Computed values

With r²SCAN, we obtain for Al3CuNi (space group P3m1) (remark: without LO-TO splitting) a highest optical phonon frequency at Γ of 391 cm^-1. With PET-OMat-S+D3(BJ) (machine-learned potential), we obtain for BeWO4 (space group F-43m) (remark: without LO-TO splitting) a highest optical phonon frequency at Γ of 1050 cm^-1. With PET-OMat-S (machine-learned potential), we obtain for GeMoW (space group P3m1) (remark: without LO-TO splitting) a highest optical phonon frequency at Γ of 231 cm^-1. Calculations on wurtzite boron phosphide with GGA-PBEsol (remark: without LO-TO splitting) yield a highest optical phonon frequency at Γ of 807 cm^-1. In the lab, BP (zinc blende, F-43m) shows a highest zone-centre phonon of 794 cm⁻¹ (300 K, Raman scattering).